{"compound": "Cu3Au-type MnNi3", "method": "WC", "average volume per atom [Å3/atom]": 10.8, "experiment": "volume = 11.60 Å³/atom (diffraction)"}
{"compound": "NiAs-type NiBi", "method": "SevenNet-l3i5 (machine-learned potential)", "average volume per atom [Å3/atom]": 19.8}
{"compound": "Na2TaNbO6", "space_group": "R-3", "method": "DFT (PBEsol)", "average volume per atom [Å3/atom]": 11.8}
{"compound": "MnCo7", "space_group": "P4/mmm", "system": "+1.2% biaxial strain in the (001) plane", "method": "PET-OMat-S (machine-learned potential)", "average volume per atom [Å3/atom]": 11.2}
{"compound": "TlMnVF6", "space_group": "P321", "method": "PBE+U", "average volume per atom [Å3/atom]": 15.2}
{"compound": "ZrSiC2", "space_group": "R3m", "method": "DFT-LDA", "average volume per atom [Å3/atom]": 13.0}
{"compound": "W2HfSnS8", "space_group": "C2/m", "method": "DFT (PBEsol)", "average volume per atom [Å3/atom]": 20.8}
{"compound": "AgCuO", "space_group": "Cmme", "system": "at 5 GPa", "method": "DFT (PBEsol)", "average volume per atom [Å3/atom]": 13.0}
{"compound": "CuAu-I-type GaSb0.5As0.5", "method": "r2SCAN+D3(BJ)", "average volume per atom [Å3/atom]": 25.4}
{"compound": "Mn3Sn", "space_group": "I4/mmm", "method": "CHGNet 0.3.0 (machine-learned potential)", "average volume per atom [Å3/atom]": 15.1, "experiment": "Mn3Sn (P63/mmc): volume = 15.77 Å³/atom (diffraction)"}
{"compound": "ordered CdS0.75Te0.25", "space_group": "Amm2", "system": "+1% biaxial strain in the (010) plane", "method": "DFT (PBE)", "average volume per atom [Å3/atom]": 28.8}
{"compound": "Mn5S8", "space_group": "C2/m", "method": "DFT (PBE)", "average volume per atom [Å3/atom]": 17.4}
{"compound": "TiNiSi4", "space_group": "Amm2", "system": "at 2 GPa", "method": "DFT (PBE)", "average volume per atom [Å3/atom]": 13.3}
{"compound": "VO2", "space_group": "Fm-3m", "system": "at 6 GPa", "method": "WC", "average volume per atom [Å3/atom]": 8.5, "experiment": "VO2 (P21/c) at ambient pressure: volume = 9.79 Å³/atom (diffraction)"}
{"compound": "IrSi", "space_group": "P213", "method": "DFT (PBE)", "average volume per atom [Å3/atom]": 13.5, "experiment": "IrSi (Pnma): volume = 13.99 Å³/atom (diffraction)"}
{"compound": "CuPbP2", "space_group": "I-42d", "method": "DFT (PBE)", "average volume per atom [Å3/atom]": 22.9}